Simulation summary

Crystal & Symmetry & Case & Theory & Remark & Result & lab value \\
\hline
orthorhombic GaAl$_{3}$N$_{3}$P & Amm2 & 1.5 GPa & DFT-r2SCAN & without LO-TO splitting & maximum zone-center phonon frequency (no LO-TO splitting) 614 cm⁻¹ & - \\
tetragonal CaCuMnGe$_{2}$ & I$\bar{4}$m2 & - & DFT-r2SCAN & without LO-TO splitting & maximum zone-center phonon frequency (no LO-TO splitting) 246 cm⁻¹ & - \\
tetragonal NbGa$_{3}$ & I4/mmm & - & HSEsol & - & volume 15 Å^3/atom & volume 15.65 Å³/atom (293 K, diffraction) \\
LaInCu2O4 & P-3m1 & on the lattice of LaYCu2O4 & GW (G0W0 from r2SCAN) & - & computed min. direct gap 1.428 eV & - \\
orthorhombic Nb$_{5}$Cr & Cmmm & 5 GPa & DFT-r2SCAN & - & DOS within ~0.2 eV of E$_{F}$ 1.180 states/eV per atom & - \\
tetragonal Cu$_{2}$In$_{2}$SnSb & P$\bar{4}$m2 & - & MACE-MPA-0 (machine-learned potential) & without LO-TO splitting & maximum zone-center phonon frequency (no LO-TO splitting) 119 cm⁻¹ & - \\
rhombohedral MgZn$_{3}$Se$_{3}$Te & R3m & - & DFT-r2SCAN & - & m$_{e}$* 0.15 m₀ & - \\
orthorhombic LaBrI$_{2}$ & Cmcm & - & HSE06+D3 & - & maximum distance from I to its first-shell neighbors 3.418 Å & - \\
hexagonal MoIr$_{3}$ & P6$_{3}$/mmc & - & HSE12s & - & volume 14 Å^3/atom & volume 14.29 Å³/atom (diffraction) \\
CaNiSi2 & P63/mmc & - & DFT-PBEsol & - & volume 17 Å^3/atom & - \\
Rb2Li2TeSe & Imma & - & DFT-r2SCAN & - & highest phonon frequency at q = 0 for the cell used in the calculation 338.4 cm⁻¹; energy of mixing ΔE$_{mix}$ (reference states: RbLiTe and RbLiSe, both in space group P4/nmm) 12.14 meV per atom & - \\
tetragonal MoTaN & P4/nmm & using the ZrTaN cell parameters & DFT-PBEsol & - & computed bandgap energy 0.0 eV & - \\